Computed values

When Cu3MnN (space group P4/mmm, #123) is calculated with SevenNet-l3i5 (machine-learned potential) (remark: not the ground state), the polycrystalline shear modulus in the Voigt-Reuss-Hill approximation is 44.00 GPa, the Hill-averaged Young's modulus is 122.3 GPa, the C11 is 281.5 GPa, the C12 is 100.5 GPa, the C13 is 128.7 GPa and the C33 is 422.7 GPa.
When SnGe2Se3 (space group Cm) (+1.6% biaxial strain in the (001) plane) is calculated with SevenNet-0 (machine-learned potential), the cell volume per atom is 26.3 Å³/atom.
We ran PET-OMat-S+D3(BJ) (machine-learned potential) on HfGe5N8 (space group R-3m) and found that its lowest Γ-point phonon frequency excluding acoustic modes (imaginary reported as negative) is 86.20 1/cm.
We ran PBE on ruthenium aluminide (space group P-6m2, #187) and found that its computed energy band gap is 0.00 eV. In the lab, RuAl (Pm-3m) shows a band gap of 0 eV (metallic, no gap).